Simulation summary

GFN1-xTB (tight binding) run on 3C-SiC in F-43m, cubic finished: arithmetic mean of the Voigt and Reuss shear moduli = 137.3 GPa, Young's modulus E in the Hill approximation = 336.6 GPa, c11 = 330.1 GPa, c12 = 141.9 GPa, c44 = 176.9 GPa, isotropic Poisson ratio (VRH) = 0.226; vs observed: shear modulus 191 GPa (β), Young's modulus 390 GPa (β, zincblende, approximate), C11 390 GPa (cubic), C12 142 GPa (cubic), C44 236 GPa, Poisson's ratio 0.17 (3C, 298 K, isotropic aggregate average from single-crystal elastic constants)
r²SCAN run on hexagonal LaH2F in P6/mmm, hexagonal finished: arithmetic mean of the Voigt and Reuss shear moduli = 23.22 GPa, Young's modulus E in the Hill approximation = 61.46 GPa, c11 = 107.7 GPa, c12 = 27.78 GPa, c13 = 9.64 GPa